Simulation summary

tetragonal MnTlAs in #139
functional: DFT (r2SCAN)
density: 6.72 g/cm³
energy above competing phases: 19 meV/atom
cohesive energy: 3.02 eV/atom
states at Fermi level: 0.02 per eV per atom

Be11C4N2 in P3m1
functional: r2SCAN+rVV10
formation energy: -0.5 eV/atom

tetragonal YPt$_{4}$Be$_{4}$ in #137
functional: DFT (r2SCAN)
volume: 14 Å³/atom

hexagonal Hf$_{3}$Zr$_{2}$FeSn$_{3}$ in #193
functional: DFT (r2SCAN)
formation energy: -0.4 eV/atom

rhombohedral SrCa$_{2}$H$_{4}$Te in #160
functional: DFT (r2SCAN)
volume: 20 Å³/atom

tetragonal Sr$_{2}$CuPdO$_{4}$ in #121
functional: DFT-PBE
density: 6.01 g/cm³
energy above competing phases: 49 meV/atom
cohesive energy: 4.52 eV/atom
states at Fermi level: 0.40 per eV per atom

CsAg2In2Sn2 in R-3m
functional: DFT (r2SCAN)
net magnetic moment: 0.0 μB/atom

cubic KRuO$_{3}$ in #221
functional: r2SCAN+rVV10
density: 5.39 g/cm³
cohesive energy: 4.65 eV/atom

cubic Zr$_{3}$Ag in #223
functional: DFT (r2SCAN)
density: 7.42 g/cm³
energy above competing phases: 65 meV/atom
cohesive energy: 4.99 eV/atom
states at Fermi level: 1.26 per eV per atom

B2 MnNi in #221, double counting: fixed, kelvin: 600
functional: PBEsol+DMFT at 600 K with a fixed double counting, paramagnetic
paramagnet's gap by DMFT: 0.0 eV
paramagnet's largest lasting local moment along one axis by DMFT: 3.6 μB
largest instantaneous local moment along one axis by DMFT: 3.77 μB
measured: MnNi (L1_0, P4/mmm): band gap = 0 eV (a metal, no gap)

monoclinic CdNi$_{2}$F$_{7}$ in #15
functional: r2SCAN+U
energy above competing phases: 35 meV/atom

tetragonal NaInTe$_{2}$ in #140, element: Na
functional: PBEsol, harmonic
lowest optical phonon at Γ (negative if imaginary) by PBEsol: 46 cm⁻¹
highest phonon at Γ without the LO shift by PBEsol: 188 cm⁻¹
lowest phonon among the waves that double the cell (negative if imaginary) by PBEsol: 25 cm⁻¹
most imaginary phonon (negative, or 0 if there is none) by PBEsol: 0 cm⁻¹
top of the phonon spectrum by PBEsol: 193 cm⁻¹
mean phonon frequency by PBEsol: 93 cm⁻¹

orthorhombic Ti$_{3}$CuP$_{2}$ in #26
functional: DFT (r2SCAN)
formation energy: -1.0 eV/atom

cubic ScOsPdAl in #216
functional: DFT (r2SCAN)
volume: 15 Å³/atom

rhombohedral TlLaSe$_{2}$ in #166
functional: r2SCAN+rVV10
volume: 32 Å³/atom

tetragonal BaMn$_{4}$As$_{3}$ in #123
functional: DFT (r2SCAN)
net magnetic moment: 0.0 μB/atom

Pt2Sb in I4/mcm
functional: DFT (r2SCAN)
bulk modulus: 164 GPa

Rb2AgBiI6 in P-3m1
functional: r2SCAN+rVV10
formation energy: -0.9 eV/atom

rhombohedral CuAlP$_{2}$Se$_{6}$ in #146
functional: r2SCAN+rVV10
formation energy: -0.4 eV/atom

HgMnS2 in R3m
functional: DFT (r2SCAN)
net magnetic moment: 0.0 μB/atom

hexagonal NaN$_{3}$ in #194
functional: rev-vdW-DF2
volume: 19 Å³/atom

monoclinic Ni$_{2}$FeO$_{3}$(OH) in #6
functional: r2SCAN+U
density: 5.37 g/cm³
energy above competing phases: 86 meV/atom

ScRu2Si2 in I4/mmm
functional: DFT (r2SCAN)
shear modulus: 72 GPa
Young's modulus: 190 GPa

orthorhombic CoCrO$_{2}$(OH)$_{2}$ in #26
functional: r2SCAN+U+rVV10
volume: 8 Å³/atom

LiZrAu2Sn2 in I-42d
functional: DFT (r2SCAN)
calculated band gap: 0.0 eV

Be2B2O3 in I41/amd
functional: DFT (r2SCAN)
volume: 7 Å³/atom

tetragonal EuBi$_{2}$O$_{4}$Cl in #123
functional: DFT-PBEsol
energy to lift an f electron into the empty bands, in the Hubbard-I limit: 7.8 eV

rhombohedral Ba$_{2}$LuPaO$_{6}$ in #148
functional: DFT (r2SCAN)
formation energy: -3.6 eV/atom

rhombohedral Rb$_{7}$Pt$_{6}$Sb$_{4}$ in #166
functional: DFT (r2SCAN)
volume: 30 Å³/atom

HfRe2 in P63/mmc
functional: DFT (r2SCAN)
net magnetic moment: 0.0 μB/atom

CaBe2Ge2-type YIr$_{2}$Si$_{2}$
functional: DFT (r2SCAN)
bulk modulus: 194 GPa

hexagonal BiTeCl in #186
functional: hybrid DFT (HSE06)
calculated band gap: 1.8 eV
measured: band gap = 0.7 eV (polar hexagonal layered, optical spectroscopy)